DFT results

HfSnSSe3 [P1], Bi_Se defect (site 2 of 3), 1 in 18
functional: HLE17
calculated largest spacing between adjacent energy levels near the Fermi level: 0.233 eV
calculated electronic gap between occupied and empty levels: 0.000 eV

Na2SrSnCl6 [R3], K_Na defect (site 1 of 2), 1 in 8
functional: B1WC
calculated largest spacing between adjacent energy levels near the Fermi level: 4.825 eV
calculated electronic gap between occupied and empty levels: 4.825 eV

LiYB4H16 [P-42m], neutral B vacancy, 44-atom cell
functional: r²SCAN+D3(BJ)
calculated largest spacing between adjacent energy levels near the Fermi level: 4.215 eV
calculated electronic gap between occupied and empty levels: 1.159 eV

scheelite-type strontium molybdate(VI) [I4_1/a], Sc_Sr defect, 1 in 4
functional: N12
calculated largest spacing between adjacent energy levels near the Fermi level: 3.185 eV
calculated electronic gap between occupied and empty levels: 0.000 eV

KInCl3 [R3], Cd substituting for In (site 1 of 2), 1 in 8
functional: hybrid DFT (HSE06)
calculated largest spacing between adjacent energy levels near the Fermi level: 1.910 eV
calculated electronic gap between occupied and empty levels: 0.000 eV

FeSi-type RuSi [P213]
functional: WC
calculated largest spacing between adjacent energy levels near the Fermi level: 0.217 eV
calculated electronic gap between occupied and empty levels: 0.217 eV
experiment: band gap 0.31 eV (activated resistivity)

GeGa2O4 [Ama2], F_O defect (site 1 of 3), 1 in 24
functional: DFT (LDA)
calculated largest spacing between adjacent energy levels near the Fermi level: 2.972 eV
calculated electronic gap between occupied and empty levels: 0.000 eV

ilmenite nickel titanium trioxide [R-3], Ru_Ni defect, 1 in 8
functional: r²SCAN+rVV10
remark: not the ground state; doubtful
calculated largest spacing between adjacent energy levels near the Fermi level: 0.877 eV

orthorhombic silicon(IV) sulfide, Te_Si defect, 1 in 16
functional: M06-SX
calculated largest spacing between adjacent energy levels near the Fermi level: 3.635 eV
calculated electronic gap between occupied and empty levels: 3.635 eV

W3MoS2Se6 [P-6m2], neutral Se vacancy (site 2 of 3), 36-atom cell
functional: hybrid DFT (HSE06)
calculated largest spacing between adjacent energy levels near the Fermi level: 0.830 eV
calculated electronic gap between occupied and empty levels: 0.830 eV

Rh2O3(II)-type aluminum(III) oxide, substitutional vanadium impurity at the Al site, 6.25% V
functional: TPSSh
calculated largest spacing between adjacent energy levels near the Fermi level: 2.247 eV
calculated electronic gap between occupied and empty levels: 2.247 eV
net magnetic moment of the simulation cell (spin only): 2 μ_B
maximum local spin moment: 1.819 μ_B
experiment: undoped Al2O3 (R-3c): band gap 8.8 eV

NaCoNi2O6 [C2/m], F_O defect (site 1 of 2), 1 in 30
functional: DFT (r2SCAN)
calculated largest spacing between adjacent energy levels near the Fermi level: 0.435 eV

HgZn5S6 [P3m1], Bi_S defect (site 5 of 6), 1 in 24
functional: r²SCAN0
calculated largest spacing between adjacent energy levels near the Fermi level: 0.839 eV
calculated electronic gap between occupied and empty levels: 0.000 eV

Ga3P2As [R3]
functional: hybrid DFT (HSE06)
calculated largest spacing between adjacent energy levels near the Fermi level: 1.908 eV
calculated electronic gap between occupied and empty levels: 1.908 eV

YZn3N3 [P63/mmc]
functional: WC
calculated largest spacing between adjacent energy levels near the Fermi level: 0.579 eV
calculated electronic gap between occupied and empty levels: 0.579 eV

chalcopyrite magnesium germanium diphosphide
functional: hybrid DFT (HSE06)
calculated largest spacing between adjacent energy levels near the Fermi level: 2.148 eV
calculated electronic gap between occupied and empty levels: 2.148 eV
experiment: MgGeP2 (sphalerite, F-43m): band gap 2.0 eV

Sr8AuP5 [I-4], As_P defect (site 2 of 2), 1 in 10
functional: B1WC
calculated largest spacing between adjacent energy levels near the Fermi level: 1.914 eV
calculated electronic gap between occupied and empty levels: 1.914 eV

ordered ZnS0.4Te0.6 [I-4m2], Ga_Zn defect (next to 4 S), 1 in 15
functional: hybrid DFT (HSE06)
calculated largest spacing between adjacent energy levels near the Fermi level: 1.452 eV
calculated electronic gap between occupied and empty levels: 0.000 eV

Mg3Zn4S7 [Cm], neutral Zn vacancy (site 2 of 4), 42-atom cell
functional: DSH
calculated largest spacing between adjacent energy levels near the Fermi level: 3.137 eV
net magnetic moment of the simulation cell (spin only): 2 μ_B
maximum local spin moment: 0.406 μ_B

ordered Ge0.75Si0.25C [Cm], Sn_C defect (site 3 of 3), 1 in 16
functional: B1WC
remark: doubtful: the k-mesh, or the interpolation on it, may be too coarse
calculated largest spacing between adjacent energy levels near the Fermi level: 0.368 eV
calculated electronic gap between occupied and empty levels: 0.368 eV

HgAl2S4 [I-4], neutral Hg-on-S antisite, 35-atom cell
functional: GAM
calculated largest spacing between adjacent energy levels near the Fermi level: 1.616 eV
calculated electronic gap between occupied and empty levels: 0.257 eV

ordered Mg0.4Cd0.6S [Imm2], neutral Vac_S defect (next to 3 Cd and 1 Mg), 30-atom cell
functional: HISS
calculated largest spacing between adjacent energy levels near the Fermi level: 2.985 eV
calculated electronic gap between occupied and empty levels: 2.985 eV

Sr2CdAsSb [Cmc21]
functional: LAK
calculated largest spacing between adjacent energy levels near the Fermi level: 1.005 eV
calculated electronic gap between occupied and empty levels: 1.005 eV

Cd4Hg3S6Se [R3m], neutral Se_S defect (site 1 of 6), 42-atom cell
functional: PBE0
remark: doubtful
calculated largest spacing between adjacent energy levels near the Fermi level: 1.299 eV